Computed values

Crystal & Symmetry & Case & Method & Remark & Result & measured \\
\hline
Si$_2$CGe & Cm & - & PBE+D3(BJ) & - & N(E) within ~0.4 eV of E$_F$ 0.120 states/eV per atom & - \\
Cu$_4$Co & C2/m & - & MEAM (force field) & without LO-TO splitting & highest Γ-point phonon frequency 240 cm^-1 & - \\
Al$_2$Ga$_2$NSb$_3$ & P-4m2 & - & PBEsol & - & N(E) within ~0.4 eV of E$_F$ 0.198 states/eV per atom & - \\
InBNP & R3m & - & PBE & - & B$_0$ 124 GPa & - \\
LuYO$_3$(11-20) slab & P3m1 & 7.3 Å thick film & r²SCAN & - & ionization energy 4.56 eV & - \\
AlTiC$_2$ & R-3m & neutral $\mathrm{Ti_{Al}}$ center, 28 atoms per supercell & PBE & - & mean radial displacement of the defect's first coordination shell (positive outward) -0.011 angstrom; maximum host-atom displacement 0.028 angstrom & - \\
AlGaNP & Pm & $\mathrm{O_{N}}$ center (next to 3 Al and 1 Ga), 1 in every 8 substituted & LDA & - & N(E) within ~0.4 eV of E$_F$ 0.092 states/eV per atom & - \\
SnTaS$_3$Se & Pm & two-dimensional (2D) nanosheet, 1L nanosheet & PBE+D3(BJ) & - & cleavage energy 0.39 J m⁻² & - \\
IrO$_2$ & P4$_2$/mnm & neutral $\mathrm{v_{O}}$ center, oxygen-rich, 24 atoms/cell & PBEsol & - & formation energy E$_f$ 3.59 eV & - \\
Pd$_6$Ge$_2$Si & P3 & $\mathrm{Al_{Ge}}$ center (9-fold site), 1 in every 6 substituted & PBEsol & - & substitutional energy -0.49 eV & - \\
Mg$_3$Pb$_2$SnSe$_6$(010) slab & C2/m & 12.4 Å thick film & PBE0@PBE & - & calculated minimum direct band gap 2.008 eV & - \\
InSc$_2$YN$_4$ & I4/mmm & - & LDA & doubtful: it includes the strain energy of another functional's geometry & E$_f$ -1.65 eV/atom & - \\
MoPt2-type Pt$_2$V & - & - & PBE & - & unit-cell edge length a 2.743 angstrom; cell length b 3.819 angstrom; unit-cell parameter c 8.417 angstrom; ρ$_{calc}$ 16.62 g/cm^3; average nearest-neighbor distance 2.704 angstrom; minimum distance between any two atoms 2.700 angstrom & a = 2.73, b = 3.8, c = 8.323 Å (diffraction, on the paper's own axes) \\
In$_2$NP & P3m1 & - & HSE06 & - & calculated max. energy gap near E$_F$ 0.318 eV; calculated energy of the lowest unoccupied state relative to the highest occupied state 0.318 eV & - \\
SiGe$_7$ & P-43m & - & PBE & doubtful: the k-mesh, or the interpolation on it, may be too coarse & highest Gamma-point phonon wavenumber of the calculated cell 339.4 cm^-1 & - \\
AlAuTe$_2$(11-20) slab & P3m1 & 4.4 Å thick film & PBEsol & - & average nearest-neighbor distance 2.591 angstrom; extent of the slab's atomic coordinates along the surface normal 3.507 angstrom; minimum distance between any two atoms 2.582 angstrom & - \\